Calculated properties

Calculations on arsenic(III) oxide (As$_2$O$_3$) in Fdd2, #43 with r²SCAN yield a density of 3.671 g/cm^3, a mean nearest-neighbour distance of 1.783 Å, an a of 8.559 Å, a lattice parameter b of 18.57 Å, a c of 4.504 Å and an average As-site bond length (4 nearest neighbors) of 2.136 Å. In the lab, As2O3 (amorphous) shows a density of 3738 kg/m³, or 3.738 g/cm³ (298 K).
With PET-OMat-S (machine-learned potential), we obtain for Ba₂AlNbSe₆ in P4/mmm an elastic stiffness constant C$_{44}$ of 24.42 GPa.
Calculations on IrCo3Si4 in Pm with GGA-PBEsol yield an enthalpy of formation of -0.7 eV/atom.
With LAK, we obtain for Sr2HfTiO6 in Pmm2 (remark: doubtful: it includes the strain energy of another functional's geometry) an enthalpy of formation of -3.6 eV/atom.
With SevenNet-l3i5 (machine-learned potential), we obtain for RbLiTa2O6 in P4/mmm an enthalpy of formation of -2.6 eV/atom.
With GGA-PBEsol, we obtain for NbTi$_3$Si$_4$ in Pmmm, #47 an enthalpy of formation of -0.6 eV/atom.
With GGA-PBEsol, we obtain for alpha-gallium(III) oxide in R-3c, #167 (ε = +1.5% along [1-100], all other strain components zero) a conduction-band effective mass of 0.22 mₑ. In the lab, Ga2O3 (alpha (corundum, rhombohedral), R-3c) shows an electron mass of 0.316 m_e (film, along c, infrared ellipsometry).
Calculations on TaVIr$_2$ in P4/mmm, #123 with PET-OMat-S (machine-learned potential) yield a lowest zone-centre optic mode frequency (negative when imaginary) of 85.40 cm⁻¹.
With optB88-vdW, we obtain for Mo$_2$Ta$_2$S$_7$Se in P3m1, #156 (using the Mo$_2$V$_2$S$_7$Se cell parameters) (remark: doubtful) a density of states N(E) averaged over approximately E$_F$ ± 0.4 eV of 0.351 states/eV per atom.
Calculations on cesium silver iron chloride (Cs$_2$AgFeCl$_6$) in P4/mmm, #123 with GGA-PBEsol yield a magnetic moment of 0.5 μB per atom.
With GGA-PBE, we obtain for Hf$_2$N$_2$S in Immm, #71 an atomic volume of 17 Å^3/atom.
Calculations on a sheet of Ga4SeS3 with r2SCAN+D3(BJ) yield a conduction-band effective mass of 0.24 mₑ.
With WC, we obtain for InLiO in P4/mmm, #123 (biaxially strained by +1.5% in the (110) plane) a density of states N(E) averaged over approximately E$_F$ ± 0.2 eV of 0.157 states/eV per atom.
Calculations on Cs2YAgCl6 in Fm-3m (+2% biaxial strain in the (001) plane) with GGA-PBEsol yield an atomic volume of 30 Å^3/atom.
With AM05, we obtain for Li$_2$MnMo$_3$O$_8$ in P6$_3$mc, #186 a magnetic moment of 0.4 μB per atom.
With GGA-PBE, we obtain for a 2D sheet of SnCuO$_2$ (+4.5% in-plane uniaxial strain perpendicular to the shortest lattice vector, other dimensions fixed) a calculated bandgap energy of 0.0 eV.
Calculations on Nb$_2$Cr$_2$CN in P4mm, #99 with PET-OMat-S (machine-learned potential) yield an enthalpy of formation of -0.5 eV/atom.
With GGA-PBE, we obtain for trimanganese silicide (Mn$_3$Si) in Fm-3m, #225 (remark: doubtful) a density of states N(E) averaged over approximately E$_F$ ± 0.2 eV of 0.864 states/eV per atom, an average Fermi velocity of 1.862 10⁵ m/s, a spin polarisation near the Fermi level of 78.96 % and a largest atomic spin magnetic moment of 2.232 μ_B. In the lab, it shows an ordered moment of 0.19 μB (D0_3, for Mn, 4.2 K, B/D sites).
Calculations on InGaN$_2$ in P-4m2, #115 with r²SCAN yield a conduction-band effective mass of 0.08 mₑ.
Calculations on RbCdGeAs$_2$ in P-1, #2 (ε = -3.6% along [100], all other strain components zero) with HSE06@PBE yield a calculated lowest direct band-gap energy E$_{dir}$ of 1.347 eV.
Calculations on Sn$_5$Ge$_3$O$_8$ in Imm2, #44 (biaxially strained by +2.25% in the (001) plane) with r2SCAN+rVV10 yield a conduction-band effective mass of 0.27 mₑ.
With DFT-LDA, we obtain for TiCoSi in P-62m, #189 a density of states N(E) averaged over approximately E$_F$ ± 0.2 eV of 0.767 states/eV per atom.
Calculations on MnCo$_4$ in R-3m, #166 with GGA-PBEsol (remark: doubtful) yield a density of 9.490 g/cm^3, a mean nearest-neighbour distance of 2.419 Å, an a of 2.432 Å, a c of 29.78 Å and an average Co-site bond length (12 nearest neighbors) of 2.435 Å.
With GGA-PBEsol, we obtain for AuCd-type MoIr an enthalpy of formation of -0.4 eV/atom.
Calculations on WTiAl10 in P312 (-3% uniaxial strain along [0001]) with WC (remark: doubtful) yield a density of states N(E) averaged over approximately E$_F$ ± 0.4 eV of 0.468 states/eV per atom.
Calculations on Sn2Si3C4Ge in P3m1 (-2.25% biaxial strain in the (0001) plane) with rev-vdW-DF2 yield an out-of-plane strain ε$_⊥$ for the (0001) orientation of 0.370 %.
With PBE+U, we obtain for AgZnVF$_6$ in P-31c, #163 an enthalpy of formation of -2.5 eV/atom.
With SevenNet-0 (machine-learned potential), we obtain for InAlS$_3$ in R3c, #161 (biaxially strained by -1% in the (0001) plane) a strain energy per atom of 2.031 meV/atom and an average in-plane normal stress (+ tensile, − compressive) of -1.657 GPa.
Calculations on LiAg in P3m1 with WC yield a calculated bandgap energy of 0.0 eV.
Calculations on rutile-type manganese(II) fluoride with GGA-PBEsol (remark: not the ground state) yield an a of 4.866 Å, a c of 3.296 Å, a density of 3.954 g/cm^3 and a mean nearest-neighbour distance of 2.100 Å. In the lab, it shows a = 4.87, c = 3.31 Å (tetragonal) and a density of 3.98 g/cm³ (tetragonal, 298 K).
With GGA-PBE, we obtain for InGa2AlO6 in Cm (+1.5% biaxial strain in the (100) plane) a strain energy per atom of 3.599 meV/atom and an average in-plane normal stress (+ tensile, − compressive) of 3.450 GPa.
Calculations on Al$_5$P$_2$As$_3$ in Imm2, #44 with GGA-PBEsol yield a hole effective mass (harmonic mean over directions) of 0.311 mₑ.